Simulation summary

Crystal; Space group; Case; measured; Theory; Remark; Result
InSiTe₃; No. 162; -; -; HSE; -; "calculated widest gap near the Fermi level 0.819 eV; calculated gap between filled and empty levels 0.819 eV"
zinc-blende magnesium telluride; -; -; band gap 3.6 eV; PBEsol0; -; "calculated widest gap near the Fermi level 3.964 eV; calculated gap between filled and empty levels 3.964 eV"
ferroelectric CDA; -; substitutional sulfur on the oxygen site (SO) (site 1 of 2), 1 in 16; -; DFT-LDA; -; "calculated widest gap near the Fermi level 3.429 eV; calculated gap between filled and empty levels 3.429 eV"
MgCd₂HgTe₄; No. 6; -; -; HSE; -; "calculated widest gap near the Fermi level 1.266 eV; calculated gap between filled and empty levels 1.266 eV"
Ge₃Si; No. 59; substitutional tin on the silicon site (SnSi), 12.5% Sn; -; HSE; -; "calculated widest gap near the Fermi level 0.763 eV; calculated gap between filled and empty levels 0.763 eV"
MgCdZn₂O₄; No. 25; -; -; HSE; -; "calculated widest gap near the Fermi level 2.327 eV; calculated gap between filled and empty levels 2.327 eV"
Mg₂Ge₂PAs₃; No. 5; substitutional silicon on the germanium site (SiGe), 1 in 8; -; r²SCAN0; -; "calculated widest gap near the Fermi level 2.731 eV; calculated gap between filled and empty levels 2.731 eV"
InAl₃B₂As₆; No. 1; -; -; GW (G₀W₀@r²SCAN); -; "calculated widest gap near the Fermi level 0.626 eV; calculated gap between filled and empty levels 0.626 eV"
chalcopyrite copper aluminum telluride; -; substitutional tungsten on the copper site (WCu), 1 in 8; undoped CuAlTe2 (I-42d): band gap 2.06 eV; PBE0-1/3; doubtful; "calculated widest gap near the Fermi level 1.680 eV; calculated gap between filled and empty levels 1.680 eV"
wurtzite-stannite Cu₂HgSiSe₄; -; substitutional niobium on the silicon site (NbSi), 1 in 4; -; r²SCAN; -; "calculated widest gap near the Fermi level 0.228 eV; calculated gap between filled and empty levels 0.032 eV"
BaTa6O16; Amm2; P substituting for O (site 10 of 10), 6.25% P; -; HSE; -; "calculated widest gap near the Fermi level 1.768 eV; calculated gap between filled and empty levels 1.768 eV; net spin moment of the cell 1 μB; largest spin moment on one atom 0.542 μB"
KPuCO₅; No. 194; -; -; HSE; -; "calculated widest gap near the Fermi level 4.428 eV; calculated gap between filled and empty levels 4.428 eV; largest spin moment on one atom 2.434 μB"